Q: What does BEEF-vdW give for D024 Pd3Zr (space group P6_3/mmc, hexagonal)?
A: The formation energy is -0.79 eV per atom.
When it is measured, the formation enthalpy is -337.6 kJ/mol (powder, direct synthesis calorimetry).